First-principles data

AlMn<sub>2</sub>B<sub>2</sub> MAB phase / DFT-r2SCAN / unit-cell parameter a: 2.867 Å / cell parameter along the b axis: 11.05 Å / c: 2.813 Å [lab value: a = 2.921, b = 11.071, c = 2.897 Å (single crystal, 296 K, single-crystal X-ray diffraction, on the paper's own axes)]
WMo3Se6Te2 (P-6m2) / r2SCAN+D3(BJ) / unit-cell parameter a: 3.358 Å / c: 26.59 Å
SnCa<sub>2</sub>O<sub>4</sub> (Pbam), point defect Ga<sub>Sn</sub>, 1-in-8 replacement / DFT-r2SCAN / unit-cell parameter a: 5.750 Å / cell parameter along the b axis: 9.644 Å / c: 3.262 Å / mean dopant-site bond length (CN = 6): 2.061 Å / relative change in volume per atom: -0.762 %
Ta2NbMoCo8 (P3m1) / DFT-r2SCAN / unit-cell parameter a: 4.762 Å / c: 7.808 Å
InPt<sub>4</sub>Y<sub>2</sub>Ge<sub>3</sub> (C222) / DFT-PBEsol / unit-cell parameter a: 5.748 Å / cell parameter along the b axis: 5.800 Å / c: 11.17 Å
nine-layer rhombohedral RuBaO<sub>3</sub>, point defect Zn<sub>Ru</sub> (site 2 of 2), 1-in-6 replacement / DFT-r2SCAN / unit-cell parameter a: 5.763 Å / c: 21.61 Å / mean dopant-site bond length (CN = 6): 2.086 Å / relative change in volume per atom: 0.667 %
K<sub>2</sub>FrF<sub>3</sub> (P-3m1), point defect Cs<sub>Fr</sub>, 1-in-9 replacement / DFT-r2SCAN / unit-cell parameter a: 3.962 Å / c: 9.697 Å / mean dopant-site bond length (CN = 6): 2.970 Å / relative change in volume per atom: -0.334 %
PtBa<sub>6</sub>S<sub>5</sub> (C2/m), point defect Cl<sub>S</sub> (site 3 of 3), 1-in-15 replacement / DFT-r2SCAN / unit-cell parameter a: 7.865 Å / cell parameter along the b axis: 13.60 Å / c: 7.887 Å / mean dopant-site bond length (CN = 6): 3.319 Å / relative change in volume per atom: 0.122 %